[PBEsol] Nb2MoGe2 (P4/mbm): elastic constant C33 = 274.1 GPa, elastic constant C44 = 135.0 GPa, VRH Poisson's ratio = 0.279, isotropic aggregate VP = 6.190 km s⁻¹, polycrystalline shear wave velocity = 3.425 km s⁻¹, Debye temperature derived from elastic moduli = 451.6 K
[PBEsol] IrCu5 (No. 123): elastic constant C33 = 209.9 GPa, elastic constant C44 = 111.5 GPa, VRH Poisson's ratio = 0.346, isotropic aggregate VP = 4.890 km s⁻¹, polycrystalline shear wave velocity = 2.370 km s⁻¹, Debye temperature derived from elastic moduli = 347.4 K
[r²SCAN] HfMn2As2 (I4/mmm): elastic constant C33 = 288.1 GPa, elastic constant C44 = 62.41 GPa, VRH Poisson's ratio = 0.350, isotropic aggregate VP = 5.134 km s⁻¹, polycrystalline shear wave velocity = 2.468 km s⁻¹, Debye temperature derived from elastic moduli = 336.9 K
[r²SCAN] MgAl2HfO6 (No. 146): elastic constant C33 = 298.8 GPa, elastic constant C44 = 108.2 GPa, VRH Poisson's ratio = 0.263, isotropic aggregate VP = 7.592 km s⁻¹, polycrystalline shear wave velocity = 4.308 km s⁻¹, Debye temperature derived from elastic moduli = 669.5 K
[PBEsol] NbIr2Al3 (P4/mmm), on the lattice of NbNi2Al3: elastic constant C33 = 362.4 GPa, elastic constant C44 = 182.6 GPa, VRH Poisson's ratio = 0.286, isotropic aggregate VP = 6.418 km s⁻¹, polycrystalline shear wave velocity = 3.512 km s⁻¹, Debye temperature derived from elastic moduli = 493.0 K
[PBEsol] Fe2OsB3 (No. 155): elastic constant C33 = 693.1 GPa, elastic constant C44 = 205.9 GPa, VRH Poisson's ratio = 0.262, isotropic aggregate VP = 7.379 km s⁻¹, polycrystalline shear wave velocity = 4.190 km s⁻¹, Debye temperature derived from elastic moduli = 672.0 K
[GFN1-xTB (tight binding)] W3NbSe8 (No. 187): elastic constant C33 = 87.44 GPa, elastic constant C44 = 9.43 GPa, VRH Poisson's ratio = 0.273
[r²SCAN] Cr2GaC MAX phase (P63/mmc): elastic constant C33 = 371.0 GPa, elastic constant C44 = 151.2 GPa, VRH Poisson's ratio = 0.229, isotropic aggregate VP = 7.379 km s⁻¹, polycrystalline shear wave velocity = 4.376 km s⁻¹, Debye temperature derived from elastic moduli = 651.0 K
[HSE06] Pb3F4Br2 (P-3m1): elastic constant C33 = 10.22 GPa, elastic constant C44 = 2.45 GPa
[PBEsol] VCoGe2 (No. 129): elastic constant C33 = 252.7 GPa, elastic constant C44 = 99.08 GPa, VRH Poisson's ratio = 0.262, isotropic aggregate VP = 5.942 km s⁻¹, polycrystalline shear wave velocity = 3.375 km s⁻¹, Debye temperature derived from elastic moduli = 472.2 K
[PBEsol] Ta2MoCrN4 (No. 187): elastic constant C33 = 802.5 GPa, elastic constant C44 = 216.6 GPa, VRH Poisson's ratio = 0.242, isotropic aggregate VP = 7.359 km s⁻¹, polycrystalline shear wave velocity = 4.294 km s⁻¹, Debye temperature derived from elastic moduli = 663.9 K
[HSE06] LaAu2Li2 (No. 139): elastic constant C33 = 71.36 GPa, elastic constant C44 = 18.07 GPa, VRH Poisson's ratio = 0.334, isotropic aggregate VP = 2.949 km s⁻¹, polycrystalline shear wave velocity = 1.472 km s⁻¹, Debye temperature derived from elastic moduli = 177.0 K
[r²SCAN] Ta4RhSn (I422): elastic constant C33 = 335.4 GPa, elastic constant C44 = 2.92 GPa, VRH Poisson's ratio = 0.450
[PBEsol] Sc6CuAuAl4 (No. 139): elastic constant C33 = 103.3 GPa, elastic constant C44 = 74.67 GPa, VRH Poisson's ratio = 0.298, isotropic aggregate VP = 5.496 km s⁻¹, polycrystalline shear wave velocity = 2.950 km s⁻¹, Debye temperature derived from elastic moduli = 370.7 K
[rVV10] TiPt2S2Se4 (No. 156), P = 0.5 GPa: elastic constant C33 = 45.79 GPa, elastic constant C44 = 20.24 GPa, VRH Poisson's ratio = 0.270
[PBEsol] CdIn2O4 (P-42m): elastic constant C33 = 79.86 GPa, elastic constant C44 = 28.64 GPa, VRH Poisson's ratio = 0.375
[r²SCAN] B1 zirconium mononitride: elastic constant C33 = 567.2 GPa, elastic constant C44 = 126.1 GPa, VRH Poisson's ratio = 0.246, isotropic aggregate VP = 8.134 km s⁻¹, polycrystalline shear wave velocity = 4.721 km s⁻¹, Debye temperature derived from elastic moduli = 680.0 K; vs measured: C44 = 138 GPa (rock salt), Poisson's ratio = 0.26, Debye temperature = 515 K (B1, calorimetric, computed per mole of metal atoms, not per mole of all atoms, low-temperature specific heat)
[r²SCAN] BeMg3S2Se2 (R3m): elastic constant C33 = 118.9 GPa, elastic constant C44 = 17.32 GPa, VRH Poisson's ratio = 0.336, isotropic aggregate VP = 5.630 km s⁻¹, polycrystalline shear wave velocity = 2.800 km s⁻¹, Debye temperature derived from elastic moduli = 333.2 K
[r2SCAN+D3(BJ)] HfZr2S6 (No. 162): elastic constant C33 = 38.62 GPa, elastic constant C44 = 10.27 GPa, VRH Poisson's ratio = 0.221
[PBEsol] Co2ZrSi2 (No. 139): elastic constant C33 = 349.9 GPa, elastic constant C44 = 124.2 GPa, VRH Poisson's ratio = 0.252, isotropic aggregate VP = 7.320 km s⁻¹, polycrystalline shear wave velocity = 4.213 km s⁻¹, Debye temperature derived from elastic moduli = 590.3 K
[HSE06] TiCu2Al (No. 123): elastic constant C33 = 177.5 GPa, elastic constant C44 = 105.4 GPa, highest spin magnetic moment among all atomic sites = 0.860 Bohr magnetons, VRH Poisson's ratio = 0.241, isotropic aggregate VP = 6.155 km s⁻¹, polycrystalline shear wave velocity = 3.594 km s⁻¹
[PBEsol] MgZrCuRh (No. 111): elastic constant C33 = 165.6 GPa, elastic constant C44 = 49.63 GPa, VRH Poisson's ratio = 0.347, isotropic aggregate VP = 4.967 km s⁻¹, polycrystalline shear wave velocity = 2.401 km s⁻¹, Debye temperature derived from elastic moduli = 318.3 K
[r²SCAN] KZnP (No. 187), constrained to the RbZnP lattice: elastic constant C33 = 44.45 GPa, elastic constant C44 = 9.98 GPa, VRH Poisson's ratio = 0.210, isotropic aggregate VP = 4.633 km s⁻¹, polycrystalline shear wave velocity = 2.807 km s⁻¹, Debye temperature derived from elastic moduli = 311.3 K
[PBEsol] Sc4Ni3In (No. 166), constrained to the Sc4Pd3In lattice: elastic constant C33 = 114.8 GPa, elastic constant C44 = 30.90 GPa, VRH Poisson's ratio = 0.319, isotropic aggregate VP = 4.471 km s⁻¹, polycrystalline shear wave velocity = 2.305 km s⁻¹, Debye temperature derived from elastic moduli = 290.6 K